Calculated properties

Formula & Space group & Theory & Shear elastic modulus [GPa] & Young's modulus E [GPa] & lab value \\
\hline
MgCu$_{3}$Si$_{4}$O$_{12}$ & P$\bar{1}$ & r2SCAN+U & 53 & 131 & - \\
CdSb$_{4}$Te$_{4}$ & P$\bar{3}$m1 & r2SCAN+rVV10 & 17 & 44 & - \\
B$_{6}$C & R$\bar{3}$m & r2SCAN & 207 & 480 & - \\
ZnCo$_{2}$Ti$_{5}$C$_{5}$ & P4/mmm & PBEsol & 145 & 358 & - \\
WNiB & P-62m & r2SCAN & 176 & 449 & - \\
NiO & Fm-3m & r2SCAN & 101 & 262 & shear modulus 90.8 GPa (at 298 K, from the elastic constants), Young's modulus 220 GPa (298 K, fully dense) \\
Cd$_{2}$MgTeSe$_{2}$ & I$\bar{4}$m2 & r2SCAN+rVV10 & 15 & 40 & - \\
TiSe$_{3}$ & P2$_{1}$/m & r2SCAN+rVV10 & 23 & 57 & - \\
Ag$_{2}$SrS$_{2}$ & I4$_{1}$/amd & r2SCAN & 18 & 46 & - \\
OsFeCd$_{2}$O$_{6}$ & P2$_{1}$/c & r2SCAN+U & 77 & 205 & - \\
Mn2HfSnO6 & R3 & r2SCAN+U+rVV10 & 59 & 157 & - \\
PdRu$_{2}$Fe & P$\bar{6}$m2 & r2SCAN & 102 & 267 & - \\
Mn$_{3}$Co$_{2}$O$_{8}$ & Pmn2$_{1}$ & r2SCAN+U & 68 & 180 & - \\
Ru$_{2}$O$_{5}$ & Cmmm & r2SCAN & 88 & 231 & - \\
Ta$_{3}$TiN$_{4}$ & Pm$\bar{3}$m & r2SCAN & 153 & 399 & - \\
Nb$_{3}$MgO$_{6}$ & P6$_{3}$22 & r2SCAN & 83 & 210 & - \\
Ti6VTc3O20 & I41md & r2SCAN+U & 109 & 285 & - \\
Fe$_{4}$TaSi & Cmc2$_{1}$ & r2SCAN & 109 & 278 & - \\
Pa$_{2}$ScYO$_{8}$ & P$\bar{4}$2m & r2SCAN & 76 & 201 & - \\
Co2Pd14S7 & P-43m & r2SCAN & 41 & 111 & - \\
AlPSe$_{4}$ & I$\bar{4}$ & r2SCAN & 15 & 37 & - \\
Cu$_{3}$NiCo & R3m & r2SCAN & 69 & 184 & - \\
CaV2O6 & Pbcn & r2SCAN+rVV10 & 58 & 149 & - \\
CoPd2Se2 & Ibam & r2SCAN & 45 & 119 & - \\